1. In4O4SeS (P-6m2, no. 187), (0001) plane strained biaxially by -0.5%: DFT-LDA average volume per atom 15 Å³/atom
2. body-centered cubic Ni: CHGNet 0.3.0 (machine-learned potential) average volume per atom 11 Å³/atom [experiment: Ni (Fm-3m): volume = 10.94 Å³/atom (diffraction)]
3. ordered Zr0.5Ti0.5N (R-3m, no. 166): BLYP average volume per atom 11 Å³/atom
4. ScFeB4 (Pbam, no. 55): DFT (PBE) a 5.766 Å, b-axis lattice constant 11.14 Å, c-axis lattice parameter 3.227 Å
5. TiS2 (P63/mmc), -1.5% uniaxial strain along [0001]: GFN1-xTB (tight binding) (remark: doubtful: it relaxed to a cell whose proportions differ from the given one's by over 8%) theoretical bandgap energy 0.0 eV [experiment: unstrained TiS2 (CdI2 type, P-3m1): band gap = 0.3 eV (single crystal)]
6. GeSi5 (P3m1, no. 156), ε_[0001] = -2%, uniaxial: DFT (PBE) directionally averaged hole effective mass (harmonic mean) 0.211 m_e, E_strain 4.583 meV/atom, uniaxial stress σ (positive in tension) -3.486 GPa
7. AuTe2I (Pmma, no. 51), +2.4% biaxial strain in (001), no Poisson relaxation: r2SCAN meta-GGA (remark: doubtful) DOS within ~0.2 eV of EF 0.125 states/eV per atom
8. O3-NaVS2 (R-3m, no. 166): PET-OMat-S (machine-learned potential) (remark: not the ground state) formation energy per atom -1.0 eV per atom
9. MgPb3 (Pm-3m): EAM (force field) average volume per atom 28 Å³/atom
10. zinc-blende MgSe: PET-OMat-S (machine-learned potential) vL (polycrystal) 4.556 km s⁻¹, transverse elastic wave velocity in the polycrystal 2.210 km s⁻¹, elastic Debye temperature θD 246.5 K
11. GeO2 (R32, no. 155): DFT (PBE) formation energy per atom -1.6 eV per atom [experiment: GeO2 (phase not stated): formation enthalpy = -538 kJ/mol (298 K)]
12. WNb2Mo3Co7 (R3m, no. 160), +1.5% biaxial strain in (11-20), no Poisson relaxation: DFT (PBEsol) DOS within ~0.4 eV of EF 1.219 states/eV per atom, near-EF spin polarization -7.31 %, maximum spin magnetic moment on a single atom 1.111 μ_B, E_strain 11.22 meV/atom, average in-plane stress (tensile positive) 9.123 GPa
13. LaZn2Pt3 (Cmmm, no. 65), ε_[010] = -0.8%, uniaxial: DFT (PBEsol) longest Pt bond length in the first coordination shell 3.315 Å, ⟨ε⊥⟩ 0.311 %
14. YInAlN3 (C2/m, no. 12): DFT (PBE) theoretical min. direct gap 1.834 eV
15. CoAg3Cu2Sn6 (P-3m1, no. 164), ε_[11-20] = +2%, uniaxial: DFT (PBEsol) average volume per atom 20 Å³/atom
16. δ′-NbN: r2SCAN meta-GGA average volume per atom 11 Å³/atom [experiment: volume = 10.55 Å³/atom (diffraction)]
17. β-tridymite SiO2, (10-10) plane strained biaxially by +1.6%: BKS (force field) average volume per atom 17 Å³/atom [experiment: unstrained SiO2 (P63/mmc): volume = 15.23 Å³/atom (diffraction)]
18. TiNbCr2C2 (P4mm, no. 99), constrained to the TiWCr2C2 lattice: DFT (PBEsol) DOS within ~0.2 eV of EF 0.414 states/eV per atom
19. ordered Hg0.5Zn0.5S (P63mc, no. 186), ε_[1-100] = +0.75%, uniaxial: PBE+D3(BJ) theoretical bandgap energy 0.6 eV
20. c-BN: GW (G0W0 from PBE) theoretical min. direct gap 10.90 eV [experiment: BN (hexagonal (layered), P63/mmc): smallest direct gap = 6.42 eV (film, 300 K, photocurrent excitation spectroscopy)]
21. HfTiW2Mo2 (Imm2, no. 44), constrained to the HfZrW2Mo2 lattice: DFT (PBEsol) DOS within ~0.2 eV of EF 0.501 states/eV per atom
22. In3Al3N4P2 (P3m1, no. 156), constrained to the In3Al3N4As2 lattice: r2SCAN meta-GGA mean nearest-neighbour distance 2.116 Å, mean distance d_avg of the 4 nearest atoms from the P site 2.349 Å
23. CoPd (R-3m, no. 166): optB88-vdW magnetic moment 1.1 μB/atom [experiment: CoPd (alloy, Fm-3m): saturation moment per atom = 1.165 μB (magnetic induction)]
24. TaTi3Si2Ge2 (Pmmm, no. 47), ε_[010] = +1.5%, uniaxial: optB88-vdW DOS within ~0.2 eV of EF 0.589 states/eV per atom
25. Ba3Nb2SnO9 (Cmmm, no. 65), constrained to the Ba3Ti2SnO9 lattice: DFT (PBE) DOS within ~0.4 eV of EF 0.210 states/eV per atom
26. WSiC2 (Cm, no. 8), (001) plane strained biaxially by -0.8%: DFT (PBEsol) average volume per atom 11 Å³/atom
27. ZrTa3Nb4N8 (P3m1), +1% biaxial strain in the (0001) plane, other dimensions held: PET-MAD-S 1.6 (machine-learned potential) E_strain 4.193 meV/atom, average in-plane stress (tensile positive) 6.134 GPa
28. NbSnSe2Te2 (P2/m, no. 10), (001) plane strained biaxially by -1.5%: r2SCAN meta-GGA theoretical bandgap energy 0.0 eV
29. TlAlSSe (R3m): DFT (PBEsol) average volume per atom 22 Å³/atom
30. TaNbO5 (Pm, no. 6), (010) plane strained biaxially by -1%: HSE06@PBE theoretical bandgap energy 3.6 eV
31. InB3N4 (P-43m, no. 215): PET-MAD-S 1.6 (machine-learned potential) average volume per atom 8 Å³/atom
32. GaSc3O6 (R3), -0.5% biaxial strain in the (0001) plane: r2SCAN meta-GGA E_strain 0.764 meV/atom, average in-plane stress (tensile positive) -1.964 GPa